compound; symmetry; system; method; remark; result; lab value
PbPa2C; P6_3/mmc; -; DFT-r2SCAN; -; B_0 96 GPa; -
LaBiTe3; R3m; -; DFT-HSE06; -; computed minimum direct band gap 1.28 eV; -
zinc tin nitride; P-4m2; -; DFT-r2SCAN; -; magnetic moment 0.00 Bohr magnetons per atom; -
VTa2N3; P-62m; -; DFT-r2SCAN; -; "elastic shear modulus 190 GPa; Young's modulus (Y) 474 GPa"; -
stannite-type copper zinc germanium selenide; -; -; DFT-HSE06; -; average volume per atom 22.1 Å^3/atom; volume = 21.73 Å³/atom (diffraction)
VMg2LaN4; P3_121; temperature: 300, mass of: V, mass: 92.9; Boltzmann equation in PET-MAD, on a structure that the potential relaxed and DFT didn't, with V's mass set to 92.9; -; "relative coherence contribution to the lattice thermal conductivity at 300 K (BTE, machine-learned potential, mass of one element modified) 20.54 %; four-phonon scattering fraction for heat-carrying phonons at 300 K (BTE, MLIP, one element's mass changed) 6.4 %; κ-weighted median phonon MFP at 300 K with mass substitution on one element (Boltzmann transport, ML force field) 14.3 nm; lattice thermal conductivity along the a axis at 300 K from the Boltzmann transport equation using a machine learning interatomic potential, with the mass of one element altered 2.21 W/m-K; MLIP-based phonon thermal conductivity in the b direction at 300 K from Boltzmann transport theory with one element's mass artificially altered 2.21 W/m-K; c-axis κ_L at 300 K (MLIP, phonon BTE, one element's mass modified) 2.52 W/m-K"; -
ZnLiGe; F-43m; -; DFT-PBEsol; -; average volume per atom 16.6 Å^3/atom; ZnLiGe (P-6m2): volume = 16.49 Å³/atom (diffraction)
CuCmO2; R-3m; temperature: 300, grain: 50; r2SCAN+U; without scattering by spins; "phonon thermal conductivity κ_ph in the direction where it is highest, from the Boltzmann equation with r2SCAN+U at 300 K 4.79 W/m-K; average κ_L at 300 K without isotope scattering (r2SCAN+U, phonon BTE) 4.69 W/m-K; BTE-calculated LTC along the a axis at 300 K using r2SCAN+U 4.61 W/m-K; b-axis κ_L at 300 K from the phonon BTE with r2SCAN+U 4.61 W/m-K; κ_ph ∥ c (300 K, BTE, r2SCAN with Hubbard U) 4.79 W/m-K"; -
Al2O3; Pmc21; -; DFT-r2SCAN; -; magnetic moment 0.00 Bohr magnetons per atom; -
Cr4AlSiB4; P2/m; -; DFT-r2SCAN; -; "elastic shear modulus 185 GPa; Young's modulus (Y) 443 GPa"; -
Ga2In5N7; P3_1; temperature: 600, bands: hse06, doping: 19; Boltzmann transport at a constant relaxation time (r2SCAN's bands fitted to HSE06's, with spin-orbit coupling); -; "thermopower at n = 10¹⁹ cm⁻³ and T = 600 K within the constant scattering time approximation -122 uV/K; electron inertial (conductivity) effective mass at 600 K for n = 10¹⁹ cm⁻³ 0.13 m₀; Fermi surface complexity factor at an electron concentration of 10¹⁹ cm⁻³ and 600 K 0.8; maximum n-type power factor at 600 K (τ = 10 fs) 3.3 μW/(cm K²); n-type PF_max (best axis, 600 K, τ = 10 fs) 3.3 μW/(cm K²); n-type power factor anisotropy at 600 K (best-axis peak over worst-axis value at the same doping) 1.0"; -
ScTeS; P-1; -; DFT-HSE06; -; computed minimum direct band gap 1.13 eV; -
Al5CuW2; P-4m2; -; DFT-r2SCAN; -; "elastic shear modulus 116 GPa; Young's modulus (Y) 283 GPa"; -
Rh3LaO6; C2/m; temperature: 300, mass of: La, mass: 227.0; Boltzmann equation in r2SCAN, with La's mass set to 227; -; "directionally averaged κ_L at 300 K from the r2SCAN phonon BTE with one element's mass altered 19.65 W/m-K; lattice thermal conductivity along the most conductive direction at 300 K (BTE, r2SCAN, atomic mass of one element changed) 31.24 W/m-K; lowest directional κ_L at 300 K (r2SCAN, phonon BTE, mass of one element altered) 5.81 W/m-K; lattice thermal conductivity anisotropy κ_max/κ_min at 300 K with one element's mass changed (BTE, r2SCAN) 5.38; orientationally averaged lattice thermal conductivity κ_l at 300 K with monoisotopic elements and mass substitution on one species (Peierls–Boltzmann equation, r2SCAN) 19.67 W/m-K; mean fractional linewidth ⟨Γ/ω⟩ at T = 300 K from the phonon BTE (r2SCAN, one element assigned a different mass) 0.78 %"; -
YCa3O4; R-3m; -; DFT-r2SCAN; -; "minimum ħω_p over polarizations 0.50 eV; ratio of the second-largest to the largest principal plasma energy 1; flat-surface absorptance averaged over the solar spectrum 49 %; luminous transmittance in daylight (10 nm film) 92 %; −ε_1/ε_2 at 633 nm 2.31; reflectivity R(λ = 633 nm) 71 %"; -
Al3ZnFe2; C2; -; DFT-r2SCAN; -; "elastic shear modulus 60 GPa; Young's modulus (Y) 154 GPa"; -
MgLi3Si4; C2; -; DFT-r2SCAN; -; "logarithmically averaged phonon energy ħω_log 17.4 meV; London magnetic penetration depth of the defect-free crystal from r2SCAN 77 nm; coherence length ξ of the defect-free superconductor calculated with the r2SCAN functional 111 nm; superconducting gap variation over the Fermi surface (r2SCAN) 36 %; electron–phonon coupling constant times mean square phonon energy in r2SCAN 397 meV²"; -
NaAlSi6O(CN2)4N6; P21; -; PBE0; without LO-TO splitting; highest optical phonon frequency at Γ 2413 cm⁻¹; -
Sn5TiO12; Pc; -; DFT-HSE06; -; magnetic moment 0.00 Bohr magnetons per atom; -
Ni7Co3; C2/m; (510) surface; DFT-r2SCAN; -; vacuum work function 4.94 eV; -
Cs4Hg3ZnIn2Al2Te12; C2/c; -; Boltzmann equation in r2SCAN; -; "wave-like tunneling fraction of the lattice thermal conductivity at 300 K calculated with r2SCAN 46 %; lattice thermal conductivity anisotropy ratio κ_max/κ_min at 300 K (BTE, r2SCAN) 1.78; smallest eigenvalue of the κ_L tensor at 300 K (r2SCAN-BTE) 0.16 W/m-K; mode-averaged phonon linewidth normalized by frequency at 300 K with the r2SCAN meta-GGA 5.6 %"; -
SnIn2MgN4; Pmn2_1; (100) surface; r2SCAN+rVV10; -; E_surf 1.84 J/m2; -
Hf12MgLi3N16; Amm2; -; r2SCAN, from the optical spectrum; -; ħω_p (Drude) 4.75 eV; -
Sn2Ge; P4_2/ncm; (001) surface; DFT-r2SCAN; -; E_surf 0.62 J/m2; -